Calculated properties

ScMnPt₂ (I4/mmm) by SevenNet-l3i5 (machine-learned potential) => mean atomic volume 16.1 Å3/atom
V₃W₂Mo₃ (Immm) by r²SCAN => mean atomic volume 14.7 Å3/atom
ordered AlAs₀.₂Sb₀.₈ (Imm2) by r²SCAN => mean atomic volume 28.0 Å3/atom
Zn₂TiSnO₆ (R3) by rigid-ion Morse (force field) => mean atomic volume 10.6 Å3/atom
Zn2Se3O (Pn-3m) by MACE-MPA-0 (machine-learned potential) => mean atomic volume 18.5 Å3/atom
LaAlO₃ (Imma) by GGA-PBEsol => mean atomic volume 10.8 Å3/atom; vs experiment: LaAlO3 (Pm-3m): volume 11.11 Å³/atom (diffraction)
Fr2TeS2 (Cmc21) by HSE06 => mean atomic volume 39.8 Å3/atom
Ti2VO6 (Pnnm) by r²SCAN => mean atomic volume 10.8 Å3/atom
Ir₂Pt₂Cu₃ (P1̄) by PET-OMat-S (machine-learned potential) => mean atomic volume 13.9 Å3/atom
KHgTlTe (F4̄3m) by GGA-PBEsol => mean atomic volume 31.9 Å3/atom
δ-Pd₂Al₃ by EAM (force field) => mean atomic volume 17.7 Å3/atom
SrSnSe₃ (C2) by MACE-MPA-0 (machine-learned potential) => mean atomic volume 32.2 Å3/atom